Calculated properties

compound & space group & system & observed & method & result \\
\hline
ordered BaTe0.2S0.8 & I4/m, No. 87 & - & - & HSE & computed minimum direct energy gap 2.71 eV \\
SrBiCdFeO6 & R3, No. 146 & - & - & r2SCAN+U & computed minimum direct energy gap 0.93 eV \\
SrIn2GeO6 & Cmmm, No. 65 & - & - & r²SCAN & computed minimum direct energy gap 1.59 eV \\
In2GaVO6 & P-6m2, No. 187 & - & - & HSE & computed minimum direct energy gap 0.85 eV \\
GaReI6 & P-1, No. 2 & - & - & r2SCAN+rVV10 & computed minimum direct energy gap 1.11 eV \\
Mg2GeS4 & Pnma & - & - & HSE & computed minimum direct energy gap 3.61 eV \\
Ba2Sc2Te5 & C2/m, No. 12 & - & - & r²SCAN & computed minimum direct energy gap 0.78 eV \\
SbF3 & Ama2, No. 40 & - & - & HSE & computed minimum direct energy gap 6.34 eV \\
Bi6RuO12 & P-1 & - & - & HSE & computed minimum direct energy gap 0.58 eV \\
SnV2O5 & Cmcm, No. 63 & - & - & r2SCAN+U+rVV10 & computed minimum direct energy gap 1.88 eV \\
CoSbF6 & P-1, No. 2 & - & - & r2SCAN+U+rVV10 & computed minimum direct energy gap 2.32 eV \\
Mg3VO4 & Cmmm, No. 65 & - & - & HSE & computed minimum direct energy gap 3.45 eV \\
ScSBr & Pmmn, No. 59 & - & - & HSE & computed minimum direct energy gap 3.11 eV \\
BaCdSbCl & P4/nmm, No. 129 & - & - & HSE & computed minimum direct energy gap 0.41 eV; computed band gap including spin-orbit coupling 0.19 eV \\
MoSi2O6 & C2/m, No. 12 & - & - & HSE & computed minimum direct energy gap 1.62 eV \\
Th3P2N2 & I213 & - & - & HSE & computed minimum direct energy gap 0.95 eV \\
K2SrSi4 & P213 & - & - & HSE & computed minimum direct energy gap 2.34 eV; computed band gap including spin-orbit coupling 2.23 eV \\
cubic antiperovskite Sr3BiN & - & - & band gap 0.89 eV (powder, diffuse reflectance) & r²SCAN & computed minimum direct energy gap 0.60 eV \\
NaAgSiF6 & P2_12_12, No. 18 & - & - & r²SCAN & computed minimum direct energy gap 3.69 eV \\
HgAs4 & P2_1/c, No. 14 & - & - & HSE & computed minimum direct energy gap 0.67 eV \\
Li2O2 & C2/m, No. 12 & - & Li2O2 (P63/mmc): optical gap 3.0 eV (powder, 295 K, UV/Vis diffuse reflectance) & r²SCAN & computed minimum direct energy gap 3.48 eV \\
Be3Te8SeO16F12 & Pm, No. 6 & - & - & vdW-DF-cx & computed minimum direct energy gap 3.45 eV \\
Ga2SbAs & Pna21 & - & GaAs0.5Sb0.5 (alloy, F-43m): band gap 0.81 eV & HSE & computed minimum direct energy gap 1.07 eV \\
Cu5O4 & P-1, No. 2 & - & - & HSE & computed minimum direct energy gap 2.23 eV; crystal density 6.37 g/cc; formation energy with respect to competing phases 70 meV per atom \\
CuPt3CrS5 & P-1, No. 2 & - & - & r2SCAN+rVV10 & computed minimum direct energy gap 0.63 eV \\
Cu20Zn3Be7O40 & P3m1 & - & - & HSE & computed minimum direct energy gap 1.43 eV \\
CuZn2GaS4 & P222_1, No. 17 & non-spin-polarized & - & r2SCAN+rVV10 & computed minimum direct energy gap 1.41 eV \\
PdTi3O8 & Pmmm, No. 47 & - & - & HSE & computed minimum direct energy gap 1.64 eV; crystal density 5.07 g/cc \\
CsAlTe2 & C2/c, No. 15 & - & - & HSE & computed minimum direct energy gap 3.09 eV \\
SrIrO4 & Pbcn, No. 60 & - & - & HSE & computed minimum direct energy gap 2.10 eV \\
BeB2C2 & Pm, No. 6 & - & - & r2SCANh & computed minimum direct energy gap 3.16 eV; crystal density 2.30 g/cc; formation energy with respect to competing phases 30 meV per atom \\
Bi12NiO20 & I23, No. 197 & - & - & HSE & computed minimum direct energy gap 0.92 eV; crystal density 9.01 g/cc; formation energy with respect to competing phases 57 meV per atom \\